Computed values

1. perovskite YTiO₃ (Pnma): GGA-PBEsol polycrystalline shear modulus G 84.7 GPa, orientation-averaged Young's modulus 223 GPa, orientation-averaged Poisson's ratio 0.314, elastic constant C11 340 GPa, elastic constant C12 147 GPa, elastic constant C13 170 GPa
2. chalcopyrite copper indium diselenide: rVV10 polycrystalline shear modulus G 19.6 GPa, orientation-averaged Young's modulus 52.4 GPa, orientation-averaged Poisson's ratio 0.337, elastic constant C11 68.7 GPa, elastic constant C12 46.1 GPa, elastic constant C13 46.0 GPa [experiment: shear modulus = 21.81 GPa (polycrystal, 295 K, from pulse-echo speeds of sound), Young's modulus = 68.8 GPa (chalcopyrite, ultrasound), Poisson's ratio = 0.35 (polycrystal, 295 K, from pulse-echo speeds of sound)]
3. EuTiO3 (Pm-3m): r2SCAN+rVV10 polycrystalline shear modulus G 117 GPa, orientation-averaged Young's modulus 294 GPa, orientation-averaged Poisson's ratio 0.256, elastic constant C11 378 GPa, elastic constant C12 113 GPa, elastic constant C13 113 GPa [experiment: Young's modulus = 280 GPa (from the resonant ultrasound elastic moduli of Li et al.), C11 = 307.2 GPa (cubic perovskite, single crystal, 288 K, resonant ultrasound spectroscopy), C12 = 107.1 GPa (at 288 K, by resonant ultrasound spectroscopy, on a single crystal)]
4. B2 nickel monoaluminide: r²SCAN polycrystalline shear modulus G 84.4 GPa, orientation-averaged Young's modulus 219 GPa, orientation-averaged Poisson's ratio 0.295, elastic constant C11 234 GPa, elastic constant C12 150 GPa, elastic constant C13 150 GPa [experiment: shear modulus = 76 GPa, Young's modulus = 184 GPa (B2, 298 K), Poisson's ratio = 0.318 (ultrasonic pulse-echo), C11 = 204.6 GPa (single crystal), C12 = 143.2 GPa (B2)]
5. γ′-trinickel aluminide (Pm3̄m): r2SCANh polycrystalline shear modulus G 103 GPa, orientation-averaged Young's modulus 263 GPa, orientation-averaged Poisson's ratio 0.281, elastic constant C11 272 GPa, elastic constant C12 163 GPa, elastic constant C13 163 GPa [experiment: shear modulus = 77.8 GPa (L1_2), Young's modulus = 200 GPa (L1_2, 298 K), Poisson's ratio = 0.305 (polycrystal, 298 K), C11 = 223 GPa (L1_2, single crystal, 298 K), C12 = 148 GPa (γ')]
6. gamma-CuBr (F-43m): BLYP polycrystalline shear modulus G 12.5 GPa, orientation-averaged Young's modulus 33.4 GPa, orientation-averaged Poisson's ratio 0.340, elastic constant C11 43.9 GPa, elastic constant C12 30.0 GPa, elastic constant C13 30.0 GPa [experiment: C11 = 43.5 GPa, C12 = 34.9 GPa]
7. FeCr2O4 (Fd-3m): PBE+U polycrystalline shear modulus G 68.1 GPa, orientation-averaged Young's modulus 180 GPa, orientation-averaged Poisson's ratio 0.324 [experiment: shear modulus = 104.9 GPa (chromite, spinel, single crystal, 298 K)]
8. α-tin: revPBE+D3 polycrystalline shear modulus G 21.8 GPa, orientation-averaged Young's modulus 55.4 GPa, orientation-averaged Poisson's ratio 0.268, elastic constant C11 59.5 GPa, elastic constant C12 30.0 GPa, elastic constant C13 30.0 GPa [experiment: C11 = 69 GPa (inelastic neutron scattering), C12 = 29.3 GPa (inelastic neutron scattering); Sn (I41/amd): shear modulus = 19 GPa (single crystal); Sn (tetragonal, I41/amd): Poisson's ratio = 0.33 (298 K); Sn (β, I41/amd): Young's modulus = 49.9 GPa (293 K)]
9. epsilon-iron monosilicide: vdW-DF2 polycrystalline shear modulus G 113 GPa, orientation-averaged Young's modulus 278 GPa, orientation-averaged Poisson's ratio 0.225, elastic constant C11 290 GPa, elastic constant C12 108 GPa, elastic constant C13 108 GPa [experiment: shear modulus = 116.5 GPa (ultrasonic interferometry with synchrotron X-rays), Young's modulus = 310 GPa, C11 = 316.7 GPa (single crystal, 300 K), C12 = 112.9 GPa (single crystal, 292.8 K, ultrasonic pulse-echo)]
10. Tb3Fe5O12 (Ia-3d): PBE+D3 polycrystalline shear modulus G 68.0 GPa, orientation-averaged Young's modulus 178 GPa, orientation-averaged Poisson's ratio 0.308, elastic constant C11 246 GPa, elastic constant C12 108 GPa, elastic constant C13 108 GPa
11. half-Heusler ErPdBi: LAK polycrystalline shear modulus G 36.3 GPa, orientation-averaged Young's modulus 93.8 GPa, orientation-averaged Poisson's ratio 0.293, elastic constant C11 117 GPa, elastic constant C12 55.1 GPa, elastic constant C13 55.1 GPa [experiment: Young's modulus = 110 GPa (half-Heusler, polycrystal, PEM)]
12. metallic lead (Fm3̄m): HSE06+D3 polycrystalline shear modulus G 13.0 GPa, orientation-averaged Young's modulus 36.1 GPa, orientation-averaged Poisson's ratio 0.391, elastic constant C11 62.4 GPa, elastic constant C12 51.7 GPa, elastic constant C13 51.7 GPa [experiment: shear modulus = 5.4 GPa (approximate), Young's modulus = 16 GPa, Poisson's ratio = 0.43 (298 K), C11 = 49.66 GPa (fcc, single crystal, 296 K), C12 = 40.3 GPa (single crystal, 298 K)]
13. rock-salt lead(II) telluride (Fm3̄m): GGA-PBE polycrystalline shear modulus G 24.0 GPa, orientation-averaged Young's modulus 59.7 GPa, orientation-averaged Poisson's ratio 0.242, elastic constant C11 104 GPa, elastic constant C12 5.6 GPa, elastic constant C13 5.6 GPa [experiment: shear modulus = 22.6 GPa, Young's modulus = 56.9 GPa, Poisson's ratio = 0.28 (300 K, from measured sound speeds, ultrasonic pulse-echo), C11 = 105.3 GPa (altaite, 298 K), C12 = 8 GPa (cubic)]
14. half-Heusler HfCoSb: revPBE+D3 polycrystalline shear modulus G 93.4 GPa, orientation-averaged Young's modulus 234 GPa, orientation-averaged Poisson's ratio 0.251, elastic constant C11 306 GPa, elastic constant C12 81.4 GPa, elastic constant C13 81.4 GPa [experiment: Young's modulus = 192 GPa (sound velocities)]
15. powellite (calcium molybdate): r2SCANh polycrystalline shear modulus G 41.9 GPa, orientation-averaged Young's modulus 108 GPa, orientation-averaged Poisson's ratio 0.290, elastic constant C11 155 GPa, elastic constant C12 66.2 GPa, elastic constant C13 50.4 GPa [experiment: shear modulus = 39.9 GPa (powellite, single crystal, 298 K, isotropic average), Young's modulus = 103 GPa, Poisson's ratio = 0.286 (tetragonal, single crystal, 298 K, Hill average of single-crystal constants, adiabatic, ultrasonic pulse), C11 = 144.7 GPa (tetragonal, single crystal, 298 K), C12 = 66 GPa (tetragonal 4/m, single crystal), C13 = 44.8 GPa (single crystal, 293 K)]
16. δ′-LiAl₃ (Pm3̄m): BEEF-vdW polycrystalline shear modulus G 45.9 GPa, orientation-averaged Young's modulus 112 GPa, orientation-averaged Poisson's ratio 0.224, elastic constant C11 139 GPa, elastic constant C12 32.3 GPa, elastic constant C13 32.3 GPa
17. niobium tin carbide MAX phase (P6₃/mmc): r²SCAN polycrystalline shear modulus G 83.5 GPa, orientation-averaged Young's modulus 215 GPa, orientation-averaged Poisson's ratio 0.290, elastic constant C11 262 GPa, elastic constant C12 104 GPa, elastic constant C13 136 GPa [experiment: Young's modulus = 216 GPa (211 MAX phase)]
18. C15 CaAl2 (Fd-3m): MS2 polycrystalline shear modulus G 43.0 GPa, orientation-averaged Young's modulus 104 GPa, orientation-averaged Poisson's ratio 0.213, elastic constant C11 123 GPa, elastic constant C12 29.3 GPa, elastic constant C13 29.3 GPa [experiment: Young's modulus = 85.5 GPa (nanoindentation), C11 = 97 GPa]
19. otavite (cadmium carbonate): LDA polycrystalline shear modulus G 38.0 GPa, orientation-averaged Young's modulus 103 GPa, orientation-averaged Poisson's ratio 0.355, elastic constant C11 216 GPa, elastic constant C12 117 GPa, elastic constant C13 92.9 GPa
20. rutile stannic oxide: AM05 polycrystalline shear modulus G 89.3 GPa, orientation-averaged Young's modulus 231 GPa, orientation-averaged Poisson's ratio 0.294, elastic constant C11 227 GPa, elastic constant C12 154 GPa, elastic constant C13 140 GPa [experiment: shear modulus = 101.8 GPa (cassiterite (rutile structure), 298 K, isotropic average), Young's modulus = 263 GPa (298 K), Poisson's ratio = 0.291 (polycrystal, 293 K), C11 = 261.7 GPa (single crystal), C12 = 177.2 GPa (single crystal), C13 = 156 GPa (single crystal, ultrasonic pulse superposition)]
21. lanthanum hexaboride (Pm3̄m): r2SCANh polycrystalline shear modulus G 139 GPa, orientation-averaged Young's modulus 332 GPa, orientation-averaged Poisson's ratio 0.197, elastic constant C11 497 GPa, elastic constant C12 25.5 GPa, elastic constant C13 25.5 GPa [experiment: Young's modulus = 479 GPa (298 K), Poisson's ratio = 0.2, C11 = 474 GPa (single crystal, 200 K, ultrasonic), C12 = 18 GPa (single crystal, 200 K, ultrasonic)]
22. ferrous orthosilicate olivine: HSE06+D3 (remark: D3 may have made this false) polycrystalline shear modulus G 53.5 GPa, orientation-averaged Young's modulus 143 GPa, orientation-averaged Poisson's ratio 0.337, elastic constant C11 179 GPa, elastic constant C12 102 GPa, elastic constant C13 103 GPa [experiment: shear modulus = 51.2 GPa (fayalite (olivine), single crystal, Brillouin spectroscopy), Young's modulus = 141 GPa (296 K, from the bulk modulus and Poisson's ratio measured by Chung), Poisson's ratio = 0.332 (295 K, Voigt-Reuss-Hill average of measured elastic constants)]
23. orthorhombic lead hafnate (Pbam): PBE0 polycrystalline shear modulus G 78.0 GPa, orientation-averaged Young's modulus 195 GPa, orientation-averaged Poisson's ratio 0.248, elastic constant C11 190 GPa, elastic constant C12 79.3 GPa, elastic constant C13 59.8 GPa
24. rock-salt NaBr (Fm-3m): optB86b-vdW polycrystalline shear modulus G 13.3 GPa, orientation-averaged Young's modulus 33.2 GPa, orientation-averaged Poisson's ratio 0.250, elastic constant C11 48.6 GPa, elastic constant C12 8.8 GPa, elastic constant C13 8.8 GPa [experiment: shear modulus = 11.6 GPa, Young's modulus = 28 GPa (cubic, 293 K, polycrystalline average calculated from single-crystal elastic data), Poisson's ratio = 0.26 (cubic, 293 K, polycrystal average from single-crystal data), C11 = 38.7 GPa (rock-salt, single crystal, 293 K), C12 = 10.01 GPa (300 K)]